Calculated properties

SrCaHgF6 [Imm2] by r²SCAN+D3(BJ)-ATM -> volume 14 Å3/atom
GaAl2N3 [Immm], +0.75% biaxial strain in the (010) plane by evGW0@r²SCAN -> calculated min. direct gap 4.511 eV [experimental value: GaAl2N3 (alloy, P63mc): band gap = 4.87 eV (film, optical transmittance and reflectance)]
HfNiZn2 [F-43m], at the lattice parameters of HfPdZn2 by DFT (PBEsol) -> average DOS within approximately ±0.2 eV of the Fermi level 0.489 states/eV per atom, mean Fermi speed 3.973 10⁵ m/s, largest local spin magnetic moment μ_spin 0.000 Bohr magnetons
CaAuAs [I4_1md] by PBEsol+D3(BJ) -> average DOS within approximately ±0.2 eV of the Fermi level 0.323 states/eV per atom
Nb3MoCo2 [Fmm2] by PET-OMat-S (machine-learned potential) -> polycrystalline shear modulus in the Voigt-Reuss-Hill approximation 64.99 GPa, modulus of elasticity (Hill average) 176.3 GPa, Hill-averaged Poisson ratio 0.357, aggregate compressional wave velocity VP 5.713 km/s, aggregate shear-wave velocity VS 2.697 km/s, Debye temperature from elastic constants 364.3 K
ScCuTe2 [P-42_1m] by r²SCAN+D3(BJ) -> hole eff. mass (directional harmonic avg.) 0.263 m_e
ordered Cd0.8Hg0.2S0.6Se0.4 [Imm2] by r2SCAN meta-GGA -> theoretical density 5.594 g cm⁻³, nearest-neighbor distance averaged over all atoms 2.568 Å, unit cell dimension a 4.239 Å, lattice parameter b 21.19 Å, cell length c 5.978 Å, ⟨d⟩ from the Hg site to its 4 NNs 2.579 Å
HfTiSn2C4 [P3m1] by HSE12s -> calculated energy gap 1.8 eV
Na3TeF [Pm-3m], -0.8% isotropic strain within the (001) plane by HSE12+SOC -> calculated energy gap 3.5 eV
Au2N2C2SO [Pm], +2% isotropic strain within the (001) plane by PET-OMat-S+D3(BJ) (machine-learned potential) -> frequency of the lowest Γ-point optical mode (negative values denote imaginary frequencies) 65.45 cm⁻¹
Ba3GaO5 [I4/mcm] by HSE06 hybrid DFT -> formation enthalpy -2.2 eV per atom
Co2CuIn [P4/mmm] by DFT (PBEsol) (remark: doubtful: it relaxed to a cell whose proportions differ from the given one's by over 8%) -> net spin moment 0.6 μ_B/atom
Sc2HfCdC [P4/mmm] by DFT (PBEsol) -> frequency of the lowest Γ-point optical mode (negative values denote imaginary frequencies) 103.7 cm⁻¹
Rb2K3AgO2Te [Pmm2] by AK13 -> calculated energy gap 3.6 eV
Zr3Sb2 [R-3m] by MACE-MPA-0 (machine-learned potential) -> formation enthalpy -0.5 eV per atom
SrLa2Se4 [Fd-3m] by PET-MAD-S 1.6 (machine-learned potential) -> formation enthalpy -2.2 eV per atom